DFT results

According to HSE06, tetragonal Ho₂Ge₂O₇ (remark: 4f levels left out) has a calculated minimum direct band gap of 5.77 eV. At the HSE06 level, NiBaF₄ (space group #36) shows a calculated minimum direct band gap of 6.17 eV. At the r²SCAN+U level, ReFeNa₂O₆ (space group #148) shows a calculated minimum direct band gap of 1.85 eV and a calculated electronic band gap Eg with SOC included of 1.76 eV. At the HSE06 level, C₁₃H₉FN₄O₄ (space group #2) shows a calculated minimum direct band gap of 2.40 eV and a calculated electronic band gap Eg with SOC included of 2.40 eV. According to HSE06, IrFr₅O₆ (space group #12) has a calculated minimum direct band gap of 0.90 eV. At the HSE06 level, CrFe₃Ca₄O₁₀ (space group #14) shows a calculated minimum direct band gap of 3.04 eV. At the HSE06 level, ReLaNa₂N₄ (space group #31) shows a calculated minimum direct band gap of 3.58 eV, a calculated electronic band gap Eg with SOC included of 3.54 eV and a calculated smallest direct gap including spin–orbit coupling (SOC) of 3.56 eV. At the HSE06 level, CuGdBaSe₃ (space group #63) shows a calculated minimum direct band gap of 2.07 eV. According to HSE06, Mg₃Rb₂GeAs₄ (space group #21) has a calculated minimum direct band gap of 1.44 eV and a calculated electronic band gap Eg with SOC included of 1.23 eV. According to HSE06, ReZnSr₂O₆ (space group #87) has a calculated minimum direct band gap of 0.80 eV. According to HSE06, CsCeIn2Br6 (space group R3) has a calculated minimum direct band gap of 3.67 eV. According to r2SCAN, K₂Si₄O₉ (space group #2) has a calculated minimum direct band gap of 5.28 eV. According to HSE06, Ge₃Te₂Se (space group #59) has a calculated minimum direct band gap of 0.60 eV, a calculated electronic band gap Eg with SOC included of 0.42 eV and a calculated smallest direct gap including spin–orbit coupling (SOC) of 0.50 eV. According to HSE06, C₈H₂₂N₂O₇ (space group #4) has a calculated minimum direct band gap of 6.49 eV and a calculated electronic band gap Eg with SOC included of 6.49 eV. At the HSE06 level, NiCl₂F₂ (space group #127) shows a calculated minimum direct band gap of 3.66 eV. At the HSE06 level, C4H7BF2N2O2 (space group P21/c) shows a calculated minimum direct band gap of 4.30 eV and a calculated electronic band gap Eg with SOC included of 4.30 eV. According to HSE06, Fr₃H₂I (space group #164) has a calculated minimum direct band gap of 3.34 eV, a calculated electronic band gap Eg with SOC included of 3.22 eV and a calculated smallest direct gap including spin–orbit coupling (SOC) of 3.28 eV. According to HSE06, SnNa₃Cl₆ (space group #146) has a calculated minimum direct band gap of 1.05 eV and a calculated electronic band gap Eg with SOC included of 0.97 eV. At the HSE06 level, BiSr₃As (space group #14) shows a calculated minimum direct band gap of 0.85 eV, a calculated electronic band gap Eg with SOC included of 0.64 eV and a calculated smallest direct gap including spin–orbit coupling (SOC) of 0.70 eV. At the HSE06 level, SnCaS₂ (space group #14) shows a calculated minimum direct band gap of 1.45 eV, a calculated electronic band gap Eg with SOC included of 1.29 eV and a calculated smallest direct gap including spin–orbit coupling (SOC) of 1.37 eV. At the HSE06 level, CsAlCr2O8 (space group C2/m) shows a calculated minimum direct band gap of 3.73 eV and a calculated electronic band gap Eg with SOC included of 3.72 eV. According to HSE06, Na₂PtO₆H₆ (space group #147) has a calculated minimum direct band gap of 4.51 eV, a calculated electronic band gap Eg with SOC included of 4.48 eV and a calculated smallest direct gap including spin–orbit coupling (SOC) of 4.51 eV. At the HSE06 level, LiBa2GaS4 (space group P21/m) shows a calculated minimum direct band gap of 3.24 eV and a calculated electronic band gap Eg with SOC included of 3.06 eV. As measured, LiBa2GaS4 (P21/m) has a band gap of 3.54 eV (diffuse reflectance). At the HSE06 level, Rh₂LiNa₂KO₆ (space group #12) shows a calculated minimum direct band gap of 1.53 eV.